DFT results

Ga4GeAs2Se in I-42m; SevenNet-0 (machine-learned potential); lowest optical phonon at the zone centre (negative if imaginary) 71.80 cm⁻¹
Pb₂S₂SeSn₂Te in Pm, monoclinic; DD-RSH-CAM; computed band gap 0.9 eV
GeSnSSe in Cm; MACE-MPA-0 (machine-learned potential); volume 26 Å³ per atom
AlCuNi in Imma, orthorhombic; r²SCAN; density of states within about 0.2 eV of the Fermi level 0.481 states/eV per atom; resistivity times mean free path, ρλ (mean over directions) 11.11 10⁻¹⁶ Ω m²
LaNiO2 in P4/mmm, -2.4% biaxial strain in the (001) plane, other dimensions held; LDA; density of states within about 0.2 eV of the Fermi level 0.308 states/eV per atom; mean Fermi velocity 5.125 10⁵ m/s; largest spin moment on one atom 0.000 μB
C₂SiZr in P6₃mc, hexagonal; PBEsol (remark: doubtful); mean electronic relative permittivity 16.15; long-wavelength refractive index (mean over directions) 4.019
Al₂NP in Pmn2₁, orthorhombic, -1% biaxial strain in the (001) plane; r²SCAN; lattice constant a 3.390 Å; lattice constant b 6.109 Å; lattice constant c 5.563 Å; density 2.852 g/cm³; mean distance to the nearest neighbour 2.006 Å; shortest distance from N to its first shell of neighbours 1.897 Å
CV₂ in P3̄m1, trigonal; mBEEF; volume 11 Å³ per atom [observed: CV2 (Pbcn): volume 10.99 Å³/atom (diffraction)]
Ta₄W₅ in P3̄m1, trigonal; TM (remark: doubtful: it includes the strain energy of another functional's geometry); formation energy -0.1 eV per atom
AlB₄Mo in P6/mmm, hexagonal; MACE-MPA-0 (machine-learned potential); shear modulus (Hill average) 106.3 GPa; Young's modulus (Hill average) 287.5 GPa; elastic constant C11 587.8 GPa; elastic constant C12 189.0 GPa; elastic constant C13 197.1 GPa; elastic constant C33 568.7 GPa
Pb2CdSe3 in P-3m1; PET-OMAD-S (machine-learned potential); elastic constant C44 29.11 GPa; Poisson's ratio (Hill average) 0.331; longitudinal speed of sound in a polycrystal 3.193 km/s; transverse speed of sound in a polycrystal 1.604 km/s; elastic Debye temperature 180.2 K
Bi₂BrLaO₄ in P4/mmm, tetragonal, +0.8% uniaxial strain along [100]; PBEsol; volume 18 Å³ per atom
Bi₃Mn₄Rh₄Sb in P4̄3m, cubic; r²SCAN; density of states within about 0.4 eV of the Fermi level 0.625 states/eV per atom; spin polarisation near the Fermi level 0.87 %; highest zone-centre vibration of the computed cell 192.0 cm⁻¹; largest spin moment on one atom 4.199 μB; energy of mixing from MnRhSb and MnRhBi in the F-43m structure 0.345 meV/atom
Pt₃Se₅Te in R3, rhombohedral; rVV10; density of states within about 0.2 eV of the Fermi level 0.286 states/eV per atom
F₆GaInMn in P312, trigonal, +3% biaxial strain in the (0001) plane; r²SCAN; net magnetic moment 0.6 μB per atom
Cd₂Pb₄S₃Se₃ in C2/m, monoclinic; rVV10; computed band gap 0.3 eV
Ag2InGaBr4I4 in P1; LDA (remark: doubtful: it includes the strain energy of another functional's geometry); formation energy -0.8 eV per atom
Mo5Al in Cmmm, on the lattice of Nb5Al; optB88-vdW; density of states within about 0.2 eV of the Fermi level 1.062 states/eV per atom
CsHg₂Li₂RbS₄ in Cmm2, orthorhombic; vdW-DF3-opt2 (remark: doubtful); hole mass (harmonic mean over directions) 1.325 m_e
AsMnOSc in P4/nmm, tetragonal, +1% biaxial strain in the (001) plane; HSE06; volume 16 Å³ per atom
NbNi in P4/mmm, tetragonal; LDA; formation energy -0.2 eV per atom [observed: NbNi (phase not stated): formation enthalpy -45.2 kJ/mol]
Ni₂O₇PbSn₂ in I4/mmm, tetragonal, on the lattice of BaNi2Sn2O7; optPBE-vdW; net magnetic moment 0.3 μB per atom
ordered In₀.₇₅Ga₀.₂₅As in R3m, rhombohedral, on the lattice of In3GaP4; HISS; computed smallest direct gap 1.156 eV [observed: unstrained In0.75Ga0.25As (alloy, F-43m): band gap 0.57 eV (13 K, photoluminescence)]
InIrLiTa in F4̄3m, cubic; PBEsol (remark: without LO-TO splitting); highest zone-center phonon frequency 411 cm⁻¹